DFT results

| Formula | Functional | Result | experiment |
|---|---|---|---|
| tetragonal H₂O₄PRb | optB88-vdW | lattice constant a 7.547 Å; lattice constant c 7.250 Å | a = 7.58, c = 7.28 Å (H2_2 (KH2PO4 type)) |
| eta-carbide-type Ni₂OTi₄ | rev-vdW-DF2 | lattice constant a 11.252 Å | a = 11.328 Å (X-ray and neutron powder diffraction) |